Calculated properties

AuCu₅P (P4/mmm) by PBEsol → volume per atom 13.2 Å³/atom
W4Cr9 (R-3m) by MACE-MPA-0 (machine-learned potential) → volume per atom 13.2 Å³/atom
Co₄Ni₃Pd₃ (P3m1) by HSE06 → volume per atom 13.0 Å³/atom
α-PbO (P4/nmm) by r2SCAN+rVV10 → volume per atom 19.8 Å³/atom; vs measured: volume = 19.83 Å³/atom (295 K, diffraction)
Al₃CeCo₂ (P6/mmm) by LDA → volume per atom 15.1 Å³/atom
As₂Ga₅Sb₃ (C2) by SevenNet-0 (machine-learned potential) → volume per atom 27.3 Å³/atom
SrAl2O4 (P21), -1.5% biaxial strain in the (010) plane by PET-OMat-S (machine-learned potential) → volume per atom 13.9 Å³/atom; vs measured: unstrained SrAl2O4 (P21): volume = 13.71 Å³/atom (diffraction)
cubic Bi₂Pt by r2SCAN → volume per atom 25.9 Å³/atom; vs measured: volume = 25.08 Å³/atom (diffraction)
CuMnO2 (P-1), +2% uniaxial strain along [100] by SevenNet-0 (machine-learned potential) → volume per atom 12.3 Å³/atom; vs measured: unstrained CuMnO2 (C2/m): volume = 11.38 Å³/atom (diffraction)
O₄Pb₃ (Pbam), biaxially strained by -0.5% in the (001) plane by r2SCAN+rVV10 → volume per atom 16.3 Å³/atom; vs measured: unstrained O4Pb3 (P42/mbc): volume = 18.20 Å³/atom (293 K, diffraction)
Bi₄Cs₄HgRb₄Zn (C2/m), 1.5 GPa by HSE06 → volume per atom 48.9 Å³/atom
O₃SSn (P2₁/m) by r2SCAN (remark: doubtful) → volume per atom 15.8 Å³/atom
C₈H₁₆N₂O₈S₂ (P-1) by r2SCAN+D3(BJ) → volume per atom 8.9 Å³/atom; vs measured: volume = 9.32 Å³/atom (295 K, diffraction)
Pd₃Sc₂Y (P4/mmm), 5 GPa by r2SCAN → volume per atom 18.3 Å³/atom
tetragonal O₄TiZn₂, biaxially strained by +1.5% in the (001) plane by PET-OMat-S (machine-learned potential) → volume per atom 11.3 Å³/atom; vs measured: unstrained O4TiZn2 (P4322): volume = 10.81 Å³/atom (diffraction)
NdS₃ (Cmcm) by rev-vdW-DF2 → volume per atom 20.4 Å³/atom